HSE06 gives KBrCl2 (space group R-3m) a calculated lowest direct bandgap of 3.942 eV, a direction-averaged hole mass m$_{h}$ (harmonic mean) of 2.050 m_0, an elastic tensor component C$_{11}$ of 11.70 GPa, an elastic tensor component C$_{12}$ of 12.69 GPa, an elastic tensor component C$_{13}$ of 7.17 GPa and an elastic tensor component C$_{33}$ of 24.69 GPa.
PBEsol+DMFT predicts that Zr3Mo2 (space group R-3m) (on the lattice of Ti3Mo2) has a max. long-lived d moment (PM state) of 0.103 Bohr magnetons, a highest instantaneous on-site magnetic moment of the d electrons of 1.725 Bohr magnetons and a quasiparticle mass renormalization of 1.050.
PET-OMat-S (machine-learned potential) predicts that intermetallic TaCuAl (space group P4/nmm) has a ΔE$_{f}$ of -0.07 eV/atom.
PET-OMAD-S (machine-learned potential) predicts that the yttrium rhodium phosphide YRh$_{3}$P (space group I4mm) has an elastic tensor component C$_{44}$ of 56.95 GPa, a VRH Poisson's ratio of 0.346, a longitudinal sound velocity v$_{l}$ (polycrystalline) of 5.352 km/s, a polycrystalline shear wave velocity of 2.595 km/s and a Debye characteristic temperature from elastic data of 344.8 K.
SCAN+rVV10 predicts that PtSnTe$_{3}$S (space group P3m1) (+1% [11$\bar{2}$0] uniaxial strain, lateral dimensions fixed) has a density of electronic states g(E) within roughly 0.2 eV on either side of the Fermi level of 0.426 states/eV per atom, a strain-induced change in total energy of 0.938 meV atom⁻¹ and a uniaxial tensile stress (negative in compression) of 1.142 GPa.
SevenNet-l3i5 (machine-learned potential) gives V5Au (space group Cmmm) a VRH shear modulus G of 46.87 GPa, a modulus of elasticity (Hill average) of 129.1 GPa, a VRH Poisson's ratio of 0.377, a longitudinal sound velocity v$_{l}$ (polycrystalline) of 5.189 km/s, a polycrystalline shear wave velocity of 2.308 km/s and a Debye characteristic temperature from elastic data of 320.2 K.
PBEsol predicts that intermetallic InCu$_{2}$Sn$_{4}$ (space group R$\bar{3}$m) has a lowest optical phonon frequency at Γ (imaginary shown as negative) of 53.86 1/cm.
r²SCAN+SOC gives the scandium silicide ScSi$_{2}$ (space group Cmcm) a cell volume per atom of 16.8 Å^3/atom. Experiment gives ScSi2 (P6/mmm) a volume of 14.97 Å³/atom (diffraction).
PBEsol predicts that intermetallic ZrRuZn (space group P$\bar{6}$2m) has a lowest optical phonon frequency at Γ (imaginary shown as negative) of 67.36 1/cm, a ρ$_{ph}$(300 K) in the ab plane of 110.3 μΩ·cm, a ρ$_{c}$ (phonon-limited, 300 K) of 68.81 μΩ·cm, a dimensionless electron–phonon coupling λ$_{el}$-ph of 0.910 and a mean free path of electrons at 300 K of 2.092 nm.
MS-PBEl predicts that intermetallic NaPd$_{2}$ (space group Fd$\bar{3}$m) has a ΔE$_{f}$ of -0.14 eV/atom.
BLYP predicts that NaHf2N3 (space group P-3m1) (+1% biaxial strain in the (0001) plane) has a cell volume per atom of 13.4 Å^3/atom.
SevenNet-0 (machine-learned potential) gives AlSiP (space group R3m) a cell volume per atom of 20.9 Å^3/atom.
r2SCAN gives Ag$_{2}$HgGeTe$_{4}$ (space group I$\bar{4}$) (biaxially strained by +0.75% in the (001) plane) a lowest optical phonon frequency at Γ (imaginary shown as negative) of 20.00 1/cm.
QSGW gives AlN (space group Fm-3m) (-1% biaxial strain in the (110) plane) a calculated lowest direct bandgap of 8.749 eV. As measured, AlN (F-43m) has a smallest direct gap of 5.93 eV (film, spectroscopic ellipsometry).
r2SCAN gives intermetallic HfTi$_{5}$Fe$_{4}$Ni$_{2}$ (space group I4/mmm) a cell volume per atom of 13.3 Å^3/atom.
r2SCAN gives CaMgPO4F (space group C2/c) (+3.38% shear strain between [100] and [010]) a static dielectric constant ε$_{0}$ of 10.8.
PBEsol gives BeZnGe$_{2}$As$_{4}$ (space group I$\bar{4}$) (uniaxial [110] strain of -1%) a lowest optical phonon frequency at Γ (imaginary shown as negative) of 80.32 1/cm.
HSE06 gives LuPt2Al3 (space group P6/mmm) a cell volume per atom of 17.1 Å^3/atom.
B1WC gives the lead lanthanum tin oxide PbLa$_{2}$SnO$_{6}$ (space group R3) a calculated bandgap energy of 3.79 eV.
PBEsol predicts that K2BrCl (space group Cmmm) has a calculated bandgap energy of 4.38 eV.
HSE06 predicts that the sodium tin hydride NaSnH (space group P2$_{1}$/m) has a lowest optical phonon frequency at Γ (imaginary shown as negative) of 84.78 1/cm.
PBEsol+DMFT gives Nb2Ag (space group P4/nmm) a calculated bandgap energy of 0.00 eV.
sX-LDA gives intermetallic NbAu$_{2}$ (space group P6/mmm) a density of electronic states g(E) within roughly 0.2 eV on either side of the Fermi level of 0.226 states/eV per atom and a ⟨v$_{F}$⟩ of 8.115 10⁵ m/s.
r²SCAN-L gives Sc$_{4}$PAsBi$_{2}$ (space group P2/m) (shear strain of +3.6% between the [010] and [001] directions) a density of electronic states g(E) within roughly 0.2 eV on either side of the Fermi level of 0.240 states/eV per atom.
evGW0@r²SCAN gives CdBeSSe (space group P$\bar{4}$m2) a calculated lowest direct bandgap of 3.119 eV.
PET-OMAD-S (machine-learned potential) gives orthorhombic PdSi ((001)-plane biaxial strain: -3%, cell clamped out of plane) a strain-induced change in total energy of 30.34 meV atom⁻¹ and a mean in-plane stress σ$_{∥}$ (positive = tensile) of -12.00 GPa.
PBEsol predicts that intermetallic Ti$_{2}$Cu$_{2}$InGa (space group P$\bar{6}$m2) has a cell volume per atom of 15.1 Å^3/atom.
vdW-DF-cx predicts that Ba$_{4}$SbTe$_{2}$I (space group I4/mmm) has a calculated lowest direct bandgap of 1.015 eV.
PBEsol predicts that intermetallic ZrSc$_{3}$Au$_{4}$ (space group I4mm) (remark: doubtful: the cell and its end members may not have kept one structure) has a mixing energy relative to ZrAu and ScAu in the P4/nmm structure of 37.13 meV atom⁻¹.
evGW0@r²SCAN predicts that the lithium magnesium iodide Li$_{2}$MgI$_{4}$ (space group C2/m) has a calculated bandgap energy of 5.54 eV.
r2SCAN predicts that Pb$_{4}$CoCuAg$_{2}$N$_{2}$ (space group I4/mmm) has a calculated density of 9.847 g/cm^3 and a ⟨d$_{NN}$⟩ of 2.404 Å.
rVV10 predicts that NbWTe4 (space group P2/m, monoclinic) (remark: without LO-TO splitting) has a maximum zone-center phonon frequency (no LO-TO splitting) of 247 1/cm.